{"compound": "Li2Ba2Cd3Sn3", "space_group": "Cm", "method": "DFT-PBEsol", "remark": "doubtful: the k-mesh, or the interpolation on it, may be too coarse", "unit-cell edge length a [angstrom]": 12.83, "unit-cell edge length b [angstrom]": 4.762, "c-axis lattice parameter [angstrom]": 9.468, "density [g/cm³]": 6.076, "mean nearest-neighbour distance [angstrom]": 2.906, "conventional unit-cell parameter β [degrees]": 112.0}
{"compound": "zinc metasilicate", "space_group": "Ibam", "system": "uniaxially strained by +0.75% along [100]", "method": "DFT-PBEsol", "unit-cell edge length a [angstrom]": 9.424, "unit-cell edge length b [angstrom]": 10.85, "c-axis lattice parameter [angstrom]": 5.486, "density [g/cm³]": 3.351, "mean nearest-neighbour distance [angstrom]": 1.689, "minimum first-shell distance around Si [angstrom]": 1.626, "experiment": "unstrained ZnSiO3 (amorphous): density = 3.86 g/cm³ (glass)"}
{"compound": "sodium metagermanate", "space_group": "Cmc2_1", "system": "under 15 GPa pressure", "method": "DFT-r2SCAN", "unit-cell edge length a [angstrom]": 10.72, "unit-cell edge length b [angstrom]": 5.749, "c-axis lattice parameter [angstrom]": 4.486, "density [g/cm³]": 4.003, "mean nearest-neighbour distance [angstrom]": 1.859, "minimum first-shell distance around Ge [angstrom]": 1.698, "experiment": "Na2GeO3 (Cmc21): a = 10.85, b = 6.21, c = 4.91 Å (diffraction, on the paper's own axes); Na2GeO3 (orthorhombic, Cmc21) at ambient pressure: density = 3.31 g/cm³"}
{"compound": "La2Sb", "space_group": "I4/mmm", "method": "DFT-PBEsol", "unit-cell edge length a [angstrom]": 4.572, "c-axis lattice parameter [angstrom]": 18.01, "density [g/cm³]": 7.049, "mean nearest-neighbour distance [angstrom]": 3.277, "minimum first-shell distance around Sb [angstrom]": 3.299, "longest Sb bond length in the first coordination shell [angstrom]": 3.370, "experiment": "a = 4.629, c = 18.098 Å (diffraction), density = 6.87 g/cm³ (298 K, X-ray density)"}
{"compound": "Pt2Pb7Sn", "space_group": "Cm", "system": "+1% biaxial strain in the (001) plane", "method": "DFT-PBEsol", "unit-cell edge length a [angstrom]": 9.502, "unit-cell edge length b [angstrom]": 9.486, "c-axis lattice parameter [angstrom]": 5.916, "density [g/cm³]": 12.20, "mean nearest-neighbour distance [angstrom]": 2.871, "minimum first-shell distance around Pt [angstrom]": 2.755}
{"compound": "GeSb2S4", "space_group": "I-4m2", "system": "at 2 GPa", "method": "DFT-PBE", "unit-cell edge length a [angstrom]": 5.445, "c-axis lattice parameter [angstrom]": 10.76, "density [g/cm³]": 4.628, "mean nearest-neighbour distance [angstrom]": 2.693, "minimum first-shell distance around S [angstrom]": 2.664, "longest S bond length in the first coordination shell [angstrom]": 2.723}
{"compound": "NaH2AlCO5", "space_group": "Imma", "system": "uniaxially strained by +1% along [001]", "method": "DFT-PBEsol", "unit-cell edge length a [angstrom]": 5.589, "unit-cell edge length b [angstrom]": 6.698, "c-axis lattice parameter [angstrom]": 10.37, "density [g/cm³]": 2.463, "mean nearest-neighbour distance [angstrom]": 1.343, "minimum first-shell distance around Na [angstrom]": 2.379, "experiment": "NaH2AlCO5 (Imma): a = 5.585, b = 6.759, c = 10.425 Å (diffraction, on the paper's own axes); unstrained NaH2AlCO5 (dawsonite, Imma): density = 2.44 g/cm³ (specific gravity)"}
{"compound": "Mn2PI", "space_group": "P-6m2", "method": "DFT-PBE", "remark": "not the ground state", "unit-cell edge length a [angstrom]": 3.705, "c-axis lattice parameter [angstrom]": 6.740, "density [g/cm³]": 5.549, "mean nearest-neighbour distance [angstrom]": 2.614}
{"compound": "antiperovskite Fe3NiN", "system": "under 1.5 GPa pressure", "method": "DFT-PBEsol", "unit-cell edge length a [angstrom]": 3.705, "density [g/cm³]": 7.844, "mean nearest-neighbour distance [angstrom]": 2.006, "minimum first-shell distance around N [angstrom]": 1.852, "longest N bond length in the first coordination shell [angstrom]": 1.852, "ΔV/V0 [%]": -0.883, "experiment": "Fe3NiN (cubic, Pm-3m) at ambient pressure: a = 3.79 Å (293 K)"}
{"compound": "PdSn", "space_group": "Pnma", "system": "-2% biaxial strain in the (100) plane", "method": "DFT-r2SCAN", "unit-cell edge length a [angstrom]": 6.314, "unit-cell edge length b [angstrom]": 3.840, "c-axis lattice parameter [angstrom]": 6.346, "density [g/cm³]": 9.720, "mean nearest-neighbour distance [angstrom]": 2.671, "minimum first-shell distance around Pd [angstrom]": 2.671, "experiment": "PdSn (oP8, Pnma): a = 6.13 Å (on the paper's own axes)"}
{"compound": "CsScMoWO8", "space_group": "P3m1", "method": "DFT-PBE", "unit-cell edge length a [angstrom]": 5.893, "c-axis lattice parameter [angstrom]": 8.416, "density [g/cm³]": 3.843, "mean nearest-neighbour distance [angstrom]": 1.937}
{"compound": "Pt3Se4Te2", "space_group": "C2/m", "system": "at 0.5 GPa", "method": "DFT-PBE", "unit-cell edge length a [angstrom]": 6.740, "unit-cell edge length b [angstrom]": 11.67, "c-axis lattice parameter [angstrom]": 5.245, "density [g/cm³]": 9.313, "mean nearest-neighbour distance [angstrom]": 2.582, "minimum first-shell distance around Pt [angstrom]": 2.555}
{"compound": "Ca3AsPO8", "space_group": "R3m", "method": "DFT-PBEsol", "unit-cell edge length a [angstrom]": 5.370, "c-axis lattice parameter [angstrom]": 18.70, "density [g/cm³]": 3.778, "mean nearest-neighbour distance [angstrom]": 1.776, "minimum first-shell distance around O [angstrom]": 1.541, "longest O bond length in the first coordination shell [angstrom]": 1.702}
{"compound": "PtPdSe4", "space_group": "P2_1/c", "system": "uniaxially strained by +3% along [010]", "method": "rev-vdW-DF2", "unit-cell edge length a [angstrom]": 5.908, "c-axis lattice parameter [angstrom]": 5.756, "density [g/cm³]": 7.513, "mean nearest-neighbour distance [angstrom]": 2.447, "minimum first-shell distance around Se [angstrom]": 2.439, "longest Se bond length in the first coordination shell [angstrom]": 2.475}
{"compound": "KLaTiO4", "space_group": "P4/nmm", "system": "-2% (001) biaxial strain", "method": "DFT-PBEsol", "unit-cell edge length a [angstrom]": 3.742, "c-axis lattice parameter [angstrom]": 13.75, "density [g/cm³]": 5.000, "mean nearest-neighbour distance [angstrom]": 2.104, "minimum first-shell distance around K [angstrom]": 2.664, "longest K bond length in the first coordination shell [angstrom]": 2.785, "experiment": "unstrained KLaTiO4 (P4/nmm): a = 3.842, c = 13.47 Å (298 K, X-ray powder diffraction)"}
{"compound": "ordered Ga1.5Al0.5O3", "space_group": "Cm", "system": "uniaxially strained by +1% along [010]", "method": "DFT-PBEsol", "unit-cell edge length a [angstrom]": 12.09, "unit-cell edge length b [angstrom]": 3.036, "c-axis lattice parameter [angstrom]": 5.776, "density [g/cm³]": 5.364, "mean nearest-neighbour distance [angstrom]": 1.857, "minimum first-shell distance around Ga [angstrom]": 1.834}